Simulation summary

When LiMn3Fe2O8 [R3m] is calculated with DFT-PBEsol, the magnetic moment is 0.9 μ_B/atom. We ran DFT-PBEsol on B2 NiAl [Pm-3m] (on the lattice of NiMn) and found that its magnetic moment is 0.0 μ_B/atom. When Ge2V2Te5 [P-3m1] is calculated with DFT (LDA), the magnetic moment is 0.5 μ_B/atom. Measurements on unstrained Fe0.333Co0.333Ni0.333 (alloy, Fm-3m) find a saturation moment per atom of 1.702 μB (5 K, SQUID magnetometry). We ran RPBE on NiCoFe [P3m1] (+2.4% shear, axes [0001] and [1-100]) and found that its magnetic moment is 1.6 μ_B/atom. We ran DFT-PBE on Co5B2Si [I4/mcm] and found that its magnetic moment is 0.3 μ_B/atom. When Fe3Co2 [C2/m] (+2% biaxial strain in the (010) plane) is calculated with DFT-PBE, the magnetic moment is 2.3 μ_B/atom. Measurements on SnCo2 (P63/mmc) at ambient pressure find a saturation moment per atom of 0.2667 μB (polycrystal, 10 K, magnetometry). When SnCo2 [P6_3/mmc] (pressurized to 6 GPa) is calculated with DFT-PBEsol, the magnetic moment is 0.4 μ_B/atom. We ran DFT-PBEsol on MnCo [Pm-3m] (-3% biaxial strain in the (111) plane) and found that its magnetic moment is 2.0 μ_B/atom. When ordered CoGe0.4Si0.6 [P4/mmm] is calculated with DFT-r2SCAN, the magnetic moment is 0.4 μ_B/atom. Measurements on Co (Fm-3m) find a saturation moment per atom of 1.7 μB (close-packed cubic). When face-centered cubic Co is calculated with DFT-PBE, the magnetic moment is 1.6 μ_B/atom. In experiments on PtFe3 (Pm-3m), the saturation moment per atom is 2.15 μB. When L12-ordered PtFe3 is calculated with DFT (LDA), the magnetic moment is 1.9 μ_B/atom. When SnMnNi2 (Fm-3m) is measured, the saturation moment per atom is 0.97 μB (low-temperature magnetization). We ran DFT-r2SCAN on Heusler SnMnNi2 and found that its magnetic moment is 1.1 μ_B/atom. When CrZr2Ta3N6 [P3m1] is calculated with revPBE, the magnetic moment is 0.2 μ_B/atom. We ran DFT-PBE on NiPdCoMn [Pmmm] ((100) in-plane biaxial strain of -3%) and found that its magnetic moment is 1.5 μ_B/atom. Experimentally, PtCo (L1_0, P4/mmm) has a saturation moment per atom of 0.95 μB (sample only partially ordered, neutron diffraction). When PtCo [Pm-3m] is calculated with DFT-PBEsol, the magnetic moment is 1.1 μ_B/atom. When a 2D sheet of FeCl3 is calculated with DFT-PBE (remark: not the ground state), the magnetic moment is 1.2 μ_B/atom. We ran DFT-r2SCAN on Na6TiCr2F18 [P321] and found that its magnetic moment is 0.1 μ_B/atom. When CrNbP [Pnma] is calculated with DFT-PBE, the magnetic moment is 0.5 μ_B/atom. When FeBi2LaO6 [R3] (pressurized to 10 GPa) is calculated with DFT-PBEsol, the magnetic moment is 0.5 μ_B/atom. We ran DFT-PBE on ilmenite-type SnMnO3 [R-3] ((0001) in-plane biaxial strain of +3%) and found that its magnetic moment is 0.0 μ_B/atom. When Ni2PtFe [Pmmm] is calculated with DFT (LDA), the magnetic moment is 1.0 μ_B/atom. When Fe2PtPd [I4/mmm] is calculated with DFT-PBE, the magnetic moment is 1.6 μ_B/atom. We ran PBEsol+U on RbNiBr3 [P63/mmc] (on the lattice of RbNiCl3) and found that its magnetic moment is 0.4 μ_B/atom. When a sheet of MnFePBr is calculated with DFT (LDA), the magnetic moment is 1.0 μ_B/atom.